Calculated properties

crystal & space group & case & theory & remark & result & measured \\
\hline
trigonal B2O6ZnZr & P-31c & - & DFT-PBE & - & density 4.43 g/cm³; energy above competing phases 58 meV/atom; cohesive energy 6.33 eV/atom & - \\
tetragonal Cs5CuO2S & P4/mmm & - & DFT-HSE06 & - & calculated band gap 2.19 eV & - \\
tetragonal I3OW & P4_2/mnm & - & r2SCAN+U+rVV10 & - & density 6.33 g/cm³; energy above competing phases 17 meV/atom & - \\
CaH(BH4) & C2/m & - & DFT-PBEsol & - & volume 8.3 Å³/atom & - \\
orthorhombic B4PtV3 & Pmmm & - & DFT-PBE & - & magnetic moment 0.00 μB/atom & - \\
monoclinic CsGdGeS4 & P2_1 & - & r2SCAN+rVV10 & - & density 4.25 g/cm³; energy above competing phases -32 meV/atom; cohesive energy 4.56 eV/atom & CsGdGeS4 (orthorhombic): density = 4.235 g/cm³ (single crystal, calculated from X-ray cell) \\
hexagonal BLu5Si3 & P6_3/mcm & - & DFT-r2SCAN & - & density 8.85 g/cm³; energy above competing phases 157 meV/atom; cohesive energy 5.27 eV/atom; states at Fermi level 0.67 per eV per atom & - \\
VO2F & Cc & - & r2SCAN+U+rVV10 & - & magnetic moment 0.00 μB/atom & - \\
monoclinic BC2NaO6 & C2 & - & DFT-r2SCAN & - & volume 11.6 Å³/atom & - \\
MgGaAlS4 & P4122 & - & HSEsol & - & magnetic moment 0.00 μB/atom & - \\
triclinic Co2F7 & P-1 & - & r2SCAN+U & - & density 3.91 g/cm³; energy above competing phases 51 meV/atom & - \\
cubic Co6Th12Zn & Im-3 & - & DFT-r2SCAN & - & calculated band gap 0.00 eV & - \\
orthorhombic Ba2S4Si & Ama2 & - & DFT-HSE06 & - & calculated band gap 4.09 eV & - \\
YCo9Si4 & I4/mcm & - & DFT-r2SCAN & - & calculated band gap 0.00 eV & band gap = 0 eV (a metal, no gap) \\
Fe2Mo2O9 & I4/m & - & r2SCAN+U & - & formation energy -1.77 eV/atom & - \\
La13Rh4Sb9Se4 & R3 & - & DFT-PBEsol & - & magnetic moment 0.00 μB/atom & - \\
tetragonal CaCdSr2 & P-4m2 & - & DFT-r2SCAN & - & density 3.29 g/cm³; cohesive energy 1.85 eV/atom & - \\
tetragonal Be2Os4Si3 & I4mm & - & DFT-r2SCAN & - & density 13.50 g/cm³; cohesive energy 6.37 eV/atom; states at Fermi level 0.36 per eV per atom & - \\
Cs4BiSbCl12 & R3m & - & a fit to the RPA's screening (on r2SCAN's bands) & - & inverse range of the screening 1.18 Å⁻¹ & - \\
tetragonal Gd2KN2 & I4/mmm & - & DFT-r2SCAN & the magnetic order is undecided & largest atomic moment 6.87 μB; magnetisation 0.00 T; size of the spin polarisation at Fermi level 0.0 %; lead of parallel spins over the best other order -1 meV per magnetic atom & - \\
rhombohedral As7Ga2La6 & R-3 & no spin & DFT-r2SCAN & - & volume 27.7 Å³/atom & - \\
CaMnCl4 & Fdd2 & - & r2SCAN+U & - & density 2.59 g/cm³; energy above competing phases 21 meV/atom & - \\
MnSeO4 & Cmcm & - & DFT-r2SCAN & - & density 4.19 g/cm³; energy above competing phases 209 meV/atom; cohesive energy 4.05 eV/atom & density = 4.311 g/cm³ (α, NiSO4 type, X-ray density) \\
tetragonal AlIr2Mn & P4/mmm & - & r2SCAN, by a search for non-collinear orders & - & net moment with spins free to turn 0.00 μB per formula unit & - \\